Simulation summary

MACE-MPA-0 (machine-learned potential) run on TiGe3O8 in C2/m finished: V/N = 10 A^3/atom
PET-OMat-S (machine-learned potential) run on tantalum nitride (TaN) in I4_1md, -1.5% biaxial strain in the (110) plane finished: V/N = 11 A^3/atom; vs experimental value: unstrained TaN (P6/mmm): volume = 11.28 Å³/atom (diffraction)
PET-OMat-S (machine-learned potential) run on Al2CuRh in P4mm finished: V/N = 14 A^3/atom
DFT-PBE run on pre-perovskite lead titanate in I4/m, +0.75% biaxial strain in the (001) plane finished: V/N = 15 A^3/atom; vs experimental value: unstrained PbTiO3 (I4/m): volume = 14.65 Å³/atom (293 K, diffraction)
PET-OMat-S (machine-learned potential) run on Pd5Ti3 in P4/mmm finished: V/N = 16 A^3/atom
DFT-PBE run on Ga3AlIn4P6As2 in Pm, -1.6% biaxial strain in the (001) plane finished: V/N = 24 A^3/atom
PET-MAD-S 1.6 (machine-learned potential) run on Zn3CdMg2Te6 in P3m1 finished: V/N = 31 A^3/atom
GFN1-xTB (tight binding) run on Al7P2As5 in R3m finished: V/N = 22 A^3/atom
PBE+U run on V2LaK2O7 in P2_1/m finished: V/N = 14 A^3/atom
SevenNet-0 (machine-learned potential) run on SnLa2SrO6 in P2_1/c finished: V/N = 16 A^3/atom
GFN1-xTB (tight binding) run on Al4SbP3 in P-43m, +2% uniaxial strain along [001] finished: V/N = 22 A^3/atom
DFT-PBEsol run on Zr3HfS8 in I-42m finished: V/N = 20 A^3/atom
PET-OMAD-S (machine-learned potential) run on HfPdO3 in R-3, +1% uniaxial strain along [0001] finished: V/N = 12 A^3/atom
DFT-r2SCAN run on In3Cu5O4 in C2, -2% biaxial strain in the (001) plane finished: V/N = 16 A^3/atom
MACE-MPA-0 (machine-learned potential) run on MnNa2GeS4 in I-42m, -2.4% biaxial strain in the (110) plane finished: V/N = 21 A^3/atom
GFN1-xTB (tight binding) run on Ga8As7P in P3m1, -1.6% biaxial strain in the (0001) plane finished: V/N = 23 A^3/atom
PET-MAD-S 1.6+D3(BJ) (machine-learned potential) run on InS in P63/mmc finished: V/N = 26 A^3/atom; vs experimental value: InS (Pnnm): volume = 23.29 Å³/atom (diffraction)
DFT-PBEsol run on HfNb2N3 in P-3m1 finished: V/N = 11 A^3/atom
DFT-PBE run on NbTaLi2S6 in P4/m, at 6 GPa finished: V/N = 18 A^3/atom
DFT-PBEsol run on ZnCdCaSb2 in P3m1, +2% biaxial strain in the (0001) plane finished: V/N = 27 A^3/atom
DFT-PBE run on FeNi2Ge in P4/mmm, -2% biaxial strain in the (001) plane (remark: not the ground state) finished: V/N = 11 A^3/atom
DFT-PBEsol run on GeSi2C2Sn in Imm2 finished: V/N = 15 A^3/atom
PET-OMat-S (machine-learned potential) run on gold(III) oxide (Au2O3) in Fdd2, at 6 GPa finished: V/N = 13 A^3/atom; vs experimental value: Au2O3 (Fdd2) at ambient pressure: volume = 12.95 Å³/atom (diffraction)
DFT-PBE run on SnSi4C5 in I-4m2 finished: V/N = 12 A^3/atom